{"formula": "beta-gallium monoselenide", "case": "Bi-for-Se substitution, 1/16 substitution", "xc": "HSE06+D3(BJ)", "remark": "doubtful", "computed width of the largest electronic gap close to EF [eV]": 1.530, "cell spin magnetic moment [μB]": 0.000, "highest spin moment of any atom [μB]": 0.000, "lab value": "undoped GaSe (P63/mmc): band gap = 2.0 eV"}
{"formula": "Ag3NO3Se", "sg": "R3c", "case": "Be substituting for N, 1 in 4", "xc": "r2SCAN meta-GGA", "computed width of the largest electronic gap close to EF [eV]": 1.176, "computed highest occupied to lowest unoccupied eigenvalue gap [eV]": 0.000}
{"formula": "LuAG (lutetium aluminium garnet)", "case": "Hf-for-Lu substitution, 1/12 substitution", "xc": "r2SCAN meta-GGA", "cell spin magnetic moment [μB]": 1, "highest spin moment of any atom [μB]": 0.381}
{"formula": "Mo4W2Ta2Ti(100) surface", "sg": "C2/m", "case": "12.8 Å slab", "xc": "HISS", "mean density of states in a window of roughly ±0.2 eV centred on EF [states/eV per atom]": 0.519}